| formula | symmetry | system | theory | remark | result | lab value |
|---|---|---|---|---|---|---|
| rhombohedral CrGa$_{2}$AlO$_{6}$ | R3 | - | DD-PBE0 | - | theoretical maximum gap around the Fermi energy 5.182 eV; theoretical highest occupied to lowest unoccupied eigenvalue gap 5.182 eV; maximum local spin moment 2.592 μ_B | - |
| monoclinic NbTeBr$_{3}$ | P2/c | Se$_{Te}$, 1 in every 8 substituted | rVV10 | - | theoretical maximum gap around the Fermi energy 0.528 eV; theoretical highest occupied to lowest unoccupied eigenvalue gap 0.528 eV | - |
| Ag3TeSe3Br | R3m | S substituting for Se, 1 in 12 | r2SCAN+D4 | - | theoretical maximum gap around the Fermi energy 1.173 eV; theoretical highest occupied to lowest unoccupied eigenvalue gap 1.173 eV | - |
| triclinic CdSnPAs | P1 | S$_{P}$, 1 in every 10 substituted | DFT-HSE06 | - | theoretical maximum gap around the Fermi energy 0.558 eV; theoretical highest occupied to lowest unoccupied eigenvalue gap 0.000 eV | - |
| cubic Cs$_{2}$NaScH$_{6}$ | Fm-3m | - | DFT-HSE06 | - | theoretical maximum gap around the Fermi energy 4.223 eV; theoretical highest occupied to lowest unoccupied eigenvalue gap 4.223 eV | - |
| tetragonal Mg$_{2}$Cd$_{3}$HgTe$_{6}$ | P-4m2 | In$_{Mg}$, 1 in every 8 substituted | DFT-HSE06 | - | theoretical maximum gap around the Fermi energy 1.232 eV; theoretical highest occupied to lowest unoccupied eigenvalue gap 0.000 eV | - |
| monoclinic AlNbO$_{4}$ | - | Ta$_{Al}$, 1 in every 6 substituted | DFT-HSE06 | doubtful: a hybrid seldom loses a moment, so this one has probably kept a false state from its start | theoretical maximum gap around the Fermi energy 3.788 eV; theoretical highest occupied to lowest unoccupied eigenvalue gap 1.685 eV; total spin moment per cell 0.000 μ_B; maximum local spin moment 0.447 μ_B | - |
| Cs4SSe | R-3m | - | HISS | - | theoretical maximum gap around the Fermi energy 3.016 eV; theoretical highest occupied to lowest unoccupied eigenvalue gap 3.016 eV | - |
| Cs3K2AgSb2 | R-3m | Au substituting for Ag, 1 in 4 | DFT-PBEsol | - | theoretical maximum gap around the Fermi energy 1.089 eV; theoretical highest occupied to lowest unoccupied eigenvalue gap 1.089 eV | - |
| Ga3Al5P5Sb3 | Pmm2 | B substituting for Al (site 2 of 5), 1 in 10 | DFT-r2SCAN | - | theoretical maximum gap around the Fermi energy 0.685 eV; theoretical highest occupied to lowest unoccupied eigenvalue gap 0.685 eV | - |
| tetragonal ordered PbSe$_{0.75}$Te$_{0.25}$ | I4/mmm | Te$_{i}^{0}$, periodic cell with 32 atoms | DFT-HSE06 | - | theoretical maximum gap around the Fermi energy 0.557 eV; theoretical highest occupied to lowest unoccupied eigenvalue gap 0.557 eV | - |
| LuH2O2Cl | Pnma | - | AM05 | - | theoretical maximum gap around the Fermi energy 4.806 eV; theoretical highest occupied to lowest unoccupied eigenvalue gap 4.806 eV | - |
| cubic antiperovskite Ca$_{3}$GeO | Pm-3m | C$_{O}$, 1 in every 8 substituted | DFT-HSE06 | doubtful: the moment doesn't fit the electron count, so bands are partly filled on this k-mesh | theoretical maximum gap around the Fermi energy 0.407 eV; theoretical highest occupied to lowest unoccupied eigenvalue gap 0.000 eV; total spin moment per cell 1.25 μ_B; maximum local spin moment 0.178 μ_B | Ca3GeO (Imma): optical gap = 0.8 eV (from a Tauc plot for a direct gap, at room temperature, by diffuse reflectance, on a pressed powder) |
| CdI$_{2}$ | - | Te$_{I}$ in a sheet, 1 in every 24 substituted | DFT-HSE06 | - | theoretical maximum gap around the Fermi energy 2.417 eV; theoretical highest occupied to lowest unoccupied eigenvalue gap 0.643 eV; total spin moment per cell 1 μ_B; maximum local spin moment 0.446 μ_B | - |
| Hf$_{2}$TiS$_{4}$Se$_{2}$ | - | Se$_{S}^{0}$ (next to 2 Hf and 1 Ti) in a sheet, periodic cell with 27 atoms | HSEsol | - | theoretical maximum gap around the Fermi energy 1.079 eV; theoretical highest occupied to lowest unoccupied eigenvalue gap 1.079 eV | - |
| ilmenite-type ZnTiO3 | R-3 | Ir substituting for Zn, 1 in 14 | DD-r2SCANH | - | theoretical maximum gap around the Fermi energy 2.747 eV; theoretical highest occupied to lowest unoccupied eigenvalue gap 0.000 eV; total spin moment per cell 1 μ_B; maximum local spin moment 0.134 μ_B | undoped ZnTiO3 (R-3): band gap = 3.06 eV |